First-principles data

| Compound | Symmetry | System | Functional | Remark | Result |
|---|---|---|---|---|---|
| Sn15CH64 | No. 1 | - | rev-vdW-DF2 | - | net spin moment 0.00 Bohr magnetons per atom |
| YNiCu | No. 51 | - | r2SCAN | +1.50 eV on another face | r²SCAN adsorption energy difference ΔE_H − ΔE_CO 1.13 eV |
| NiWO4 | No. 13 | pH: 7 | a Pourbaix diagram (r2SCAN+U, with tabulated energies of ions and oxides) | - | energy above the Pourbaix hull at pH = 7 and E = 1.23 V 0.03 eV per atom; atomic fraction lost to dissolution or gas evolution at pH 7 and 1.23 V (excluding O and H) 100 %; volume ratio of oxygen-containing solid products to the parent phase at pH 7 and 1.23 V 0.0 |
| Ni5ZrO4(BO3)2 | No. 62 | - | r2SCANh | - | calculated Eg (with SOC) 3.86 eV; ρ_calc 5.41 g/cm^3; energy above the convex hull of competing phases 2 meV/atom |
| (0001)-oriented Hf3GeC2 surface | No. 194 | - | r2SCAN | - | specific surface energy 2.36 J/m^2 |
| CsAgZrTe3 | Cmcm | (011) surface | r2SCAN+rVV10 | - | work function Φ 4.22 eV |
| Hf3Si | P42/n | compare: mixture | RPBE against the same mixture relaxed again | - | E_RPBE(compound) − E_RPBE(competing-phase mixture) 31 meV/atom |
| In11TiW12O48 | No. 65 | - | r2SCAN+U | the magnetic order is undecided | maximum local magnetic moment 0.74 μ_B; volume magnetization μ0M 0.17 T; energy of the lowest non-ferromagnetic order relative to the ferromagnetic state 0.0 meV per magnetic atom |